Calculated properties

| Crystal | Space group | Method | Remark | Average volume per atom [Å^3/atom] | experiment |
|---|---|---|---|---|---|
| BaCa3Ge8 | R32 | HISS | - | 24.6 | - |
| CoRuSc₂ | P4/mmm, No. 123 | SevenNet-0 (machine-learned potential) | - | 16.0 | - |
| AuNi5 | Cmmm | DFT (r2SCAN) | doubtful | 11.8 | - |
| SiC | Imm2, No. 44 | DFT (PBEsol) | - | 11.6 | SiC (R3m): volume 10.35 Å³/atom (diffraction) |